Computed values

Q: What does r²SCAN give for the YCu₄Zn₂ (100) surface (No. 139) (6.4 Å thick film)?
A: The electronic density of states near the Fermi level (within about 0.2 eV) is 0.428 states/eV per atom.

Task: estimate the HSEsol result for a (110) film of ThIrBi (about 7 Å thick, with scandium in place of the outermost thorium) (remark: doubtful: this k-mesh is coarse for a metal).
Answer: work function 4.00 eV

Q: What does GGA-PBEsol give for the LaScAl₂O₆ (100) surface (No. 44) (7.9 Å thick film)?
A: The average nearest-neighbor distance ⟨dNN⟩ is 1.945 Å and the minimum atomic pair distance r_min is 1.793 Å.

Task: estimate the r²SCAN result for Clᵢ (q = 0) in W₆PCl₁₇ (No. 44) (24-atom supercell).
Answer: net spin magnetic moment per cell 1 μB and maximum local spin moment 0.778 μB

Task: estimate the HSE12s result for Pt₂PdB (No. 63).
Answer: calculated band gap 0.00 eV

Q: What does r²SCAN give for Y2ScAu2 (P4/mbm)?
A: The electronic density of states near the Fermi level (within about 0.4 eV) is 1.135 states/eV per atom.

Q: What does HSE give for the Ca₂AuGe₂ (010) surface (No. 12) (6.6 Å thick film)?
A: The calculated band gap is 0.00 eV.

Q: What does r2SCAN+rVV10 give for CrPSe₄ (No. 2)?
A: The lattice constant a is 6.192 Å, the lattice parameter b is 6.892 Å and the lattice parameter c is 7.181 Å.

Q: What does mBEEF give for As_S in Th₂N₂S (No. 164) (sublattice concentration 1/6)?
A: The calculated largest Eg near the Fermi energy is 1.864 eV and the calculated occupied-unoccupied gap is 0.000 eV.

Task: estimate the rVV10 result for MoVPt₂Se₈ (No. 3).
Answer: E_f -0.39 eV/atom

Q: What does r²SCAN give for V_Pd (q = 0) (site 3 of 5) in MgPd₁₄In (No. 123) (32-atom supercell)?
A: The electronic density of states near the Fermi level (within about 0.4 eV) is 1.131 states/eV per atom.

Q: What does GGA-PBEsol give for the PdAgO₂ (001) surface (No. 10) (8.4 Å thick film)?
A: The surface formation energy is 0.96 J m-2.

Task: estimate the r2SCAN+rVV10 result for a sheet of CoSbS₃ (No. 12) (1 ML).
Answer: VBM depth below vacuum 5.23 eV

Task: estimate the PET-MAD-S 1.6 (machine-learned potential) result for BaIr2Sn2 (P4/nmm).
Answer: volume per atom 23.4 Å3/atom

Q: What does r²SCAN give for Cd_Pd in CdI2-type PdTe₂ (x_Cd = 5.56%)?
A: The electronic density of states near the Fermi level (within about 0.4 eV) is 0.470 states/eV per atom.

Task: estimate the optB88-vdW result for Si4CSn3 (Cm).
Answer: electronic density of states near the Fermi level (within about 0.4 eV) 0.152 states/eV per atom

Task: estimate the DD-r2SCANH result for Fᵢ (q = 0) in Ba₄P₂S (No. 141) (28-atom supercell).
Answer: net spin magnetic moment per cell 1 μB

Task: estimate the GGA-PBEsol result for the Ca₅Ga (110) surface (No. 123) (10.6 Å thick film).
Answer: electronic density of states near the Fermi level (within about 0.2 eV) 1.021 states/eV per atom

Q: What does HSE give for Oᵢ (q = 0) in MgRuAs (No. 62) (24-atom supercell)?
A: The electronic density of states near the Fermi level (within about 0.4 eV) is 0.309 states/eV per atom.

Q: What does r²SCAN give for the (010) surface of MgRhSi2 (Cmcm) (4.5 Å film)?
A: The work function is 4.33 eV.

Q: What does r²SCAN give for ordered Mg₀.₇₅Cd₀.₂₅Pt (No. 69)?
A: The electronic density of states near the Fermi level (within about 0.4 eV) is 0.228 states/eV per atom.

Task: estimate the MS0 result for a sheet of ordered HfS₁.₇₅Se₀.₂₅ (No. 8) (1 ML).
Answer: electron affinity χ 5.06 eV

Task: estimate the r²SCAN result for a (100) film of ordered Sc₀.₂In₀.₈N (thickness ≈ 7 Å, indexed as {310} in the underlying cubic cell, Al substituted for the outermost In).
Answer: electron affinity χ 4.50 eV

Q: What does r²SCAN give for MgYNi2Ga2 (P-3m1)?
A: The volume per atom is 16.5 Å3/atom.

Task: estimate the r²SCAN result for Zr substituting for Mo in MoAl5 (P6322) (1 in 8) (remark: doubtful).
Answer: ΔE_sub 0.46 eV

Q: What does PBEsol+D3 give for V_Ge (q = 0) (site 3 of 5) in ordered Si₀.₅Ge₂.₅N₄ (No. 6) (28-atom supercell)?
A: The net spin magnetic moment per cell is 3.999 μB and the maximum local spin moment is 0.813 μB.

Task: estimate the r²SCAN result for the (010) surface of In2PAs (Cm) (4.2 Å film).
Answer: electron affinity χ 3.49 eV

Task: estimate the r²SCAN result for Ni₃Ge (No. 139).
Answer: lattice constant a 3.605 Å, lattice parameter c 6.796 Å, mass density 9.354 g cm⁻³, average nearest-neighbor distance ⟨dNN⟩ 2.477 Å and minimum atomic pair distance r_min 2.477 Å

Task: estimate the GGA-PBEsol result for Au_Ru (next to 6 Ru and 8 Ti) in ScTi₂Ru₃ (No. 123) (sublattice concentration 1/12) (remark: doubtful).
Answer: electronic density of states near the Fermi level (within about 0.4 eV) 0.355 states/eV per atom

Task: estimate the r²SCAN result for Co2B (I4/mmm).
Answer: electronic density of states near the Fermi level (within about 0.4 eV) 1.035 states/eV per atom, spin polarization near the Fermi level -72.23 %, maximum local spin moment 1.127 μB, Poisson's ratio (Voigt–Reuss–Hill average) 0.394, polycrystalline longitudinal elastic wave velocity vl 6.457 km/s and polycrystalline shear wave velocity 2.704 km/s
Measurements on Co2B (I4/mcm) find an ordered moment of 0.81 μB (single crystal, for Co, magnetometry).

Task: estimate the r²SCAN result for Hg_In (site 2 of 3) in ordered In₀.₃₇₅Al₀.₆₂₅P₀.₇₅As₀.₂₅ (No. 6) (sublattice concentration 1/6) (remark: doubtful).
Answer: net spin magnetic moment per cell 0.250 μB and maximum local spin moment 0.052 μB

Task: estimate the DFT-LDA result for Fᵢ (q = 0) in Mg₅MnS₆ (No. 12) (36-atom supercell, elemental reference states) (remark: doubtful: it includes the strain energy of another functional's geometry).
Answer: ΔEf -1.99 eV